Computed values

At the rev-vdW-DF2 level, CdCoS₂ [No. 115] (remark: not the ground state; doubtful: it relaxed to a cell whose proportions differ from the given one's by over 8%) shows a total magnetic moment per atom of 0.7 μ_B/atom.

At the PBEsol level, NaCl-type SnSe shows a speed of sound (longitudinal, polycrystalline) of 3.902 km s⁻¹, an isotropic aggregate V_S of 2.181 km s⁻¹ and a θ_D from the mean sound velocity of 242.9 K. In the lab, SnSe (Pnma) shows a longitudinal speed of sound of 2730 m/s (ultrasonic pulse echo) and a transverse speed of sound of 1250 m/s, or 1.25 km/s (ultrasonic pulse echo). In the lab, SnSe (orthorhombic Pnma) shows a Debye temperature of 206 K (single crystal, calorimetric, heat capacity).

According to r²SCAN, TaW₃Rh₂ [No. 65] has an atomic volume of 15 A^3/atom.

According to PBEsol, AuCuZnAl [P4mm] has a C13 of 127.8 GPa, a C33 of 192.6 GPa, a C44 of 75.68 GPa, a free-carrier plasma energy averaged over all directions of 7.397 eV, a ħω_p,ab of 7.699 eV and a free-carrier plasma energy in the c direction of 6.753 eV.

According to r2SCAN-L, Ca₄YScSe₆ [No. 12] has a D(E) averaged from about 0.4 eV below to about 0.4 eV above E_F of 0.401 states/eV per atom.

According to PET-OMAD-S (machine-learned potential), Au₂ZnGeTe₄ [No. 82] (remark: without LO-TO splitting) has an ω_max(Γ) of 202 cm^-1.

According to AM05, Cd5HgS4Se2 [P-3m1] (remark: doubtful: it includes the strain energy of another functional's geometry) has a formation energy from the elements of -0.4 eV atom⁻¹.

According to r²SCAN, Be₂ZnCdTe₄ [No. 6] has a lowest optical phonon frequency at Γ (imaginary shown as negative) of 42.79 cm^-1, a ⟨ε_∞⟩ of 7.361 and an orientationally averaged refractive index in the long-wavelength limit of 2.713.

According to PBEsol, t-ZrO₂ (at 10 GPa) has a calculated lowest direct band-gap energy E_dir of 4.110 eV. Experiment gives ZrO2 (tetragonal, P42/nmc) a smallest direct gap of 5.87 eV (film, nanostructure, 5 nm layers in Al2O3 nanolaminate, Al2O3 absorption subtracted, optical transmission and reflection).

At the PBEsol level, ScAlPAs [No. 160] shows a C13 of 50.77 GPa, a C33 of 116.5 GPa, a C44 of 0.86 GPa and a Poisson's ratio (Voigt–Reuss–Hill average) of 0.438.

According to PET-OMAD-S (machine-learned potential), Mg₂ZnO₃ [No. 187] (+1% biaxial strain in the (0001) plane) has an atomic volume of 11 A^3/atom.

According to HSE06, MgCd₂ZnS₄ [No. 160] has a formation energy from the elements of -1.0 eV atom⁻¹.

According to r²SCAN, antifluorite Li₂O (+3% uniaxial strain along [111]) has an electron effective mass m* of 0.52 m_e.

At the r2SCAN+D3(BJ) level, BI₃ [No. 176] (at 4 GPa) (remark: without LO-TO splitting) shows an ω_max(Γ) of 707 cm^-1.

According to PBEsol, Al₂BN₂P [No. 44] has a lowest optical phonon frequency at Γ (imaginary shown as negative) of 244.2 cm^-1.

According to PBEsol, Cd₄STe₃ [No. 38] has an atomic volume of 32 A^3/atom.

According to vdW-DF3-opt1, Mo₂O₃ [No. 167] has an atomic volume of 10 A^3/atom.

At the r²SCAN level, Nb3Pt2 [I4/mmm] (remark: without LO-TO splitting) shows an ω_max(Γ) of 239 cm^-1.

At the HSE06 level, Sr₂NF [No. 166] (on the lattice of Ba2NF) shows a calculated lowest direct band-gap energy E_dir of 2.067 eV.

At the LDA level, Mg₂Zn₃Se₃Te₂ [No. 8] (remark: doubtful: it includes the strain energy of another functional's geometry) shows a formation energy from the elements of -0.7 eV atom⁻¹.

According to r²SCAN, Cu2Sb-type MnAlGe [No. 129] has a unit cell dimension a of 3.859 Å, a cell length c of 5.978 Å, a density of 5.767 g/cm³, a mean NN distance of 2.521 Å, a shortest Al nearest-neighbour distance of 2.501 Å and a maximum distance from Al to its first-shell neighbors of 2.731 Å. In experiments on it, a = 3.91, c = 5.943 Å (tetragonal, X-ray diffraction) and the density is 5.65 g/cm³ (tetragonal).

According to HSE06, MgZn₇Si₄ [No. 215] has a highest phonon frequency at q = 0 for the cell used in the calculation of 335.0 cm^-1 and an energy of mixing ΔE_mix (reference states: Mg₂Si and Zn₂Si, both in space group Fm3̄m) of 5.457 meV atom⁻¹.

According to LDA, Li₃Rh₆SiGe₂ [No. 71] has a calculated band gap of 0.0 eV.

According to AM05, B2 CoGa [No. 221] (+2.25% shear strain between [001] and [110]) has a lowest optical phonon frequency at Γ (imaginary shown as negative) of 235.2 cm^-1.